Simulation summary

When HfCuGa [Immm] is calculated with EV93, the density of states within about 0.2 eV of the Fermi energy is 0.619 states/eV per atom.

When Cu2MoBr6 [R-3] (+2.4% biaxial strain in the (0001) plane, other dimensions held) is calculated with optB86b-vdW, the density of states within about 0.2 eV of the Fermi energy is 0.529 states/eV per atom, the spin polarization ratio near the Fermi energy is 99.27 % and the highest spin magnetic moment among all atomic sites is 1.807 Bohr magnetons.

We ran DFT-LDA on MgAuZn$_{2}$ [I$\bar{4}$m2] and found that its density of states within about 0.2 eV of the Fermi energy is 0.235 states/eV per atom and its average band velocity magnitude at E$_{F}$ is 10.77 10⁵ m/s.

When BaLa$_{2}$O$_{3}$ [P$\bar{3}$m1] is calculated with AM05+U+SOC, the density of states within about 0.2 eV of the Fermi energy is 0.361 states/eV per atom.

In the lab, unstrained TaCo2Al (Fm-3m) shows an ordered moment of 0.75 μB (for Co). We ran r²SCAN+SOC on L21 TaCo$_{2}$Al (-1.5% (001) biaxial strain) and found that its density of states within about 0.2 eV of the Fermi energy is 0.210 states/eV per atom, its highest spin magnetic moment among all atomic sites is 1.151 Bohr magnetons and its maximum absolute local orbital moment is 0.045 Bohr magnetons.

We ran PBEsol+SOC on Pd2Ni [I4/mmm] and found that its density of states within about 0.2 eV of the Fermi energy is 1.548 states/eV per atom, its highest spin magnetic moment among all atomic sites is 0.853 Bohr magnetons and its maximum absolute local orbital moment is 0.077 Bohr magnetons.

When Rh$_{5}$Au [P4/mmm] (at the lattice parameters of Pt$_{5}$Au) is calculated with r²SCAN, the density of states within about 0.2 eV of the Fermi energy is 1.550 states/eV per atom.

When La$_{5}$LuIn$_{2}$N$_{2}$ [I4/mmm] is calculated with HISS, the density of states within about 0.2 eV of the Fermi energy is 0.381 states/eV per atom.

When WAlO4 [Cmmm] (-2% biaxial strain in the (001) plane) is calculated with r²SCAN+SOC, the density of states within about 0.2 eV of the Fermi energy is 0.154 states/eV per atom.

When ScZrRuRh [F$\bar{4}$3m] is calculated with r²SCAN+SOC, the density of states within about 0.2 eV of the Fermi energy is 0.332 states/eV per atom.

When VPd$_{2}$Zn [P4/mmm] is calculated with BLYP, the density of states within about 0.2 eV of the Fermi energy is 0.749 states/eV per atom and the average band velocity magnitude at E$_{F}$ is 3.559 10⁵ m/s.

We ran DFT-LDA on Ti$_{3}$S$_{2}$Se$_{4}$ [P3m1] and found that its density of states within about 0.2 eV of the Fermi energy is 0.291 states/eV per atom.

When CaAgCuSi$_{2}$ [I$\bar{4}$m2] is calculated with r²SCAN, the density of states within about 0.2 eV of the Fermi energy is 0.270 states/eV per atom.

When Na$_{2}$NiO$_{2}$ [R$\bar{3}$m] (at the lattice parameters of Ag$_{2}$NiO$_{2}$) is calculated with HISS (remark: doubtful: it relaxed to a cell whose proportions differ from the given one's by over 8%), the density of states within about 0.2 eV of the Fermi energy is 0.186 states/eV per atom, the spin polarization ratio near the Fermi energy is 80.99 % and the highest spin magnetic moment among all atomic sites is 1.693 Bohr magnetons.

When Fe5Ni [P4/mmm] (-3% uniaxial strain along [001]) is calculated with LDA+SOC (remark: not the ground state), the density of states within about 0.2 eV of the Fermi energy is 1.200 states/eV per atom, the highest spin magnetic moment among all atomic sites is 2.373 Bohr magnetons and the maximum absolute local orbital moment is 0.070 Bohr magnetons.

When 1T-PdSe2 [P-3m1] is calculated with vdW-DF-C09, the density of states within about 0.2 eV of the Fermi energy is 0.428 states/eV per atom and the average band velocity magnitude at E$_{F}$ is 5.713 10⁵ m/s.

When Mo5Pt [Cmmm] is calculated with HISS, the density of states within about 0.2 eV of the Fermi energy is 0.648 states/eV per atom.

We ran r²SCAN on Hf$_{2}$NbC$_{3}$ [P$\bar{3}$m1] (+1.6% uniaxial deformation along [0001]) and found that its density of states within about 0.2 eV of the Fermi energy is 0.249 states/eV per atom, its total energy per atom referenced to zero strain is 4.695 meV/atom and its uniaxial stress (tension positive) is 7.585 GPa.

We ran HSE on TaW$_{3}$ [P4/nmm] and found that its density of states within about 0.2 eV of the Fermi energy is 0.298 states/eV per atom.

We ran r²SCAN on Ni2CuAl [I4/mmm] (+1% biaxial strain in the (001) plane, other dimensions held) and found that its density of states within about 0.2 eV of the Fermi energy is 0.309 states/eV per atom, its average band velocity magnitude at E$_{F}$ is 7.056 10⁵ m/s, its total energy per atom referenced to zero strain is 2.746 meV/atom and its average of the two in-plane principal stresses (tension taken as positive) is 3.753 GPa.

We ran r²SCAN+SOC on Sc$_{3}$Sn [P6$_{3}$/mmc] (at the lattice parameters of Ti$_{3}$Sn) and found that its density of states within about 0.2 eV of the Fermi energy is 1.484 states/eV per atom.

We ran HSE on W$_{2}$GaP [P4mm] (at the lattice parameters of W$_{2}$SiP) and found that its density of states within about 0.2 eV of the Fermi energy is 0.204 states/eV per atom and its average band velocity magnitude at E$_{F}$ is 3.803 10⁵ m/s.

When LaCu [Cmcm] is calculated with r²SCAN, the density of states within about 0.2 eV of the Fermi energy is 0.835 states/eV per atom, the average band velocity magnitude at E$_{F}$ is 3.084 10⁵ m/s, the free-carrier plasma energy averaged over all directions is 3.336 eV and the orientationally averaged ρλ figure of merit is 18.29 10⁻¹⁶ Ω m².

When KNi$_{2}$Se$_{2}$ [I4/mmm] is calculated with DFT-LDA, the density of states within about 0.2 eV of the Fermi energy is 1.035 states/eV per atom.

We ran HSE03 on Au3AgZn4 [R-3m] (+1.12% shear strain between [0001] and [11-20]) and found that its density of states within about 0.2 eV of the Fermi energy is 0.222 states/eV per atom, its total energy per atom referenced to zero strain is 0.143 meV/atom and its shear stress component is 0.288 GPa.

When Ba$_{4}$Zn [I4/mmm] is calculated with r²SCAN, the density of states within about 0.2 eV of the Fermi energy is 1.418 states/eV per atom, the Hill-averaged shear modulus G$_{H}$ is 6.76 GPa, the E$_{VRH}$ is 16.85 GPa, the elastic stiffness c11 is 28.06 GPa, the elastic stiffness c12 is 1.70 GPa and the elastic stiffness c13 is 5.64 GPa.

When PtB [Cmcm] (on the lattice of NiB) is calculated with HSE, the density of states within about 0.2 eV of the Fermi energy is 0.133 states/eV per atom.

We ran DFT-LDA on WGa$_{2}$ [Cmcm] and found that its density of states within about 0.2 eV of the Fermi energy is 0.264 states/eV per atom.

When MgNbGa$_{2}$ [P4/mmm] is calculated with r²SCAN, the density of states within about 0.2 eV of the Fermi energy is 0.451 states/eV per atom, the average band velocity magnitude at E$_{F}$ is 6.067 10⁵ m/s, the Hill-averaged shear modulus G$_{H}$ is 62.21 GPa, the E$_{VRH}$ is 157.1 GPa, the elastic stiffness c11 is 168.0 GPa and the elastic stiffness c12 is 68.27 GPa.

We ran GGA-PBEsol on HfZrNb$_{2}$Ge$_{2}$ [I4mm] and found that its density of states within about 0.2 eV of the Fermi energy is 0.494 states/eV per atom.

We ran r²SCAN on MgCu$_{2}$VTe$_{4}$ [I$\bar{4}$2m] (at the lattice parameters of MgCu$_{2}$SnTe$_{4}$) and found that its density of states within about 0.2 eV of the Fermi energy is 0.567 states/eV per atom, its spin polarization ratio near the Fermi energy is 65.61 % and its highest spin magnetic moment among all atomic sites is 1.906 Bohr magnetons.

When Mn$_{2}$OsSi [Pmmm] is calculated with DFT-LDA, the density of states within about 0.2 eV of the Fermi energy is 0.761 states/eV per atom, the average band velocity magnitude at E$_{F}$ is 2.231 10⁵ m/s, the spin polarization ratio near the Fermi energy is 64.37 % and the highest spin magnetic moment among all atomic sites is 2.399 Bohr magnetons.